Sc₅Co₄Ru (space group P4/mmm) / DFT-r2SCAN / largest spin moment within a sphere 1.21 μB
KMnSb (space group P4/nmm) / r²SCAN+rVV10 / largest spin moment within a sphere 4.25 μB [experimental value: ordered moment = 4 μB (for Mn, give or take 0.1, at 11 K, by neutron diffraction, on a powder)]
VNiCuZn (space group P4mm) / DFT-r2SCAN / largest spin moment within a sphere 1.02 μB
CsCuHgF₆ (space group Imma) / DFT-r2SCAN / largest spin moment within a sphere 1.15 μB / mean spin splitting in the top 1 eV of filled states 0.029 eV / mean spin splitting in the bottom 1 eV of empty states 0.013 eV / best other order less best altermagnet 1.4 meV per magnetic atom
V₅Rh₄Pd (space group P4/mmm) / DFT-r2SCAN / largest spin moment within a sphere 0.93 μB
RhPt₇Bi₂Sb₂ (space group I4/mmm) / DFT-r2SCAN / largest spin moment within a sphere 1.12 μB
RbCrP2Se7 (space group C2) / r²SCAN+rVV10 / largest spin moment within a sphere 2.85 μB
Rb₂Mn₂C₁₂O₁₂·2H₂O (space group P2₁/c) / r²SCAN+rVV10 / largest spin moment within a sphere 4.13 μB / best other order less best altermagnet -2.1 meV per magnetic atom